Computed values

When cubic antiperovskite Ca₃SbN (under uniaxial strain of +2% in the [110] direction) is calculated with DFT (PBE), the lowest ω_opt(Γ) (< 0 if imaginary) is 94.57 cm⁻¹.
When orthorhombic platinum silicide ((001) in-plane biaxial strain of -1.2%) is calculated with DFT (PBE), the mean atomic volume is 15 Å3/atom. Measurements on unstrained PtSi (Pnma) find a volume of 14.95 Å³/atom (diffraction).
We ran PBE+D3(BJ) on Zn₂PBr in R3m and found that its lowest ω_opt(Γ) (< 0 if imaginary) is 48.06 cm⁻¹.
We ran MACE-MPA-0 (machine-learned potential) on ordered Ge₀.₇₅Si₀.₂₅ in P6₃mc (-2.4% biaxial strain in (0001), no Poisson relaxation) and found that its strain energy is 16.38 meV atom⁻¹ and its mean in-plane stress (negative in compression) is -5.149 GPa.
When chalcopyrite silver indium sulfide is calculated with optB86b-vdW, the hole effective mass mh* harmonically averaged over directions is 0.198 m₀.
When TiNiLa₂O₆ in P4/mmm is calculated with DFT (PBEsol), the mean atomic volume is 12 Å3/atom.
When Zn7S6Se in Imm2 is calculated with DFT (r2SCAN), the lattice constant a is 3.836 angstrom, the lattice parameter b is 26.88 angstrom, the c is 5.424 angstrom, the theoretical density is 4.329 g/cm³ and the average nearest-neighbor distance is 2.339 angstrom.
When ordered Ge₀.₅Si₂.₅N₄ in Pm (-3% biaxial strain in (001), no Poisson relaxation) is calculated with DFT (PBEsol), the hole effective mass mh* harmonically averaged over directions is 1.203 m₀ and the mean in-plane stress (negative in compression) is -18.31 GPa.
When YAgO₂ in R3̄m (lattice fixed to that of KYO₂) is calculated with DFT (PBE), the average nearest-neighbor distance is 2.440 angstrom and the avg. NN distance at the Ag site (6 neighbors) is 2.822 angstrom.
We ran r2SCAN+rVV10 on ordered WSe₁.₂₅Te₀.₇₅ in Cm and found that its calculated minimum vertical band gap is 0.966 eV.
We ran MEAM (force field) on fcc titanium and found that its mean atomic volume is 18 Å3/atom. Measurements on Ti (P63/mmc) find a volume of 17.64 Å³/atom (diffraction).
When ScAlO3 in C2/m (-0.75% biaxial strain in the (001) plane) is calculated with DFT (PBE), the calculated minimum vertical band gap is 4.085 eV.
We ran DFT (PBE) on FeZr₆Te₂ in P6̄2m (under uniaxial strain of +1.5% in the [11̄00] direction) and found that its calculated band gap is 0.0 eV.
We ran DFT (PBEsol) on HfAl₂CaO₆ in Imm2 (under uniaxial strain of +1.2% in the [100] direction) and found that its lattice constant a is 5.272 angstrom, its lattice parameter b is 7.376 angstrom, its c is 5.118 angstrom, its theoretical density is 6.149 g/cm³, its average nearest-neighbor distance is 1.935 angstrom and its min. Hf–1NN distance is 2.045 angstrom.
When Co₃Fe in Cmmm (under uniaxial strain of +2.25% in the [001] direction) is calculated with BLYP, the calculated band gap is 0.0 eV.
We ran PBE+D3(BJ) on SnZrS₄ in P2/m (under uniaxial strain of -2% in the [001] direction) (remark: without LO-TO splitting) and found that its highest-frequency Γ mode without LO–TO splitting is 335 cm⁻¹.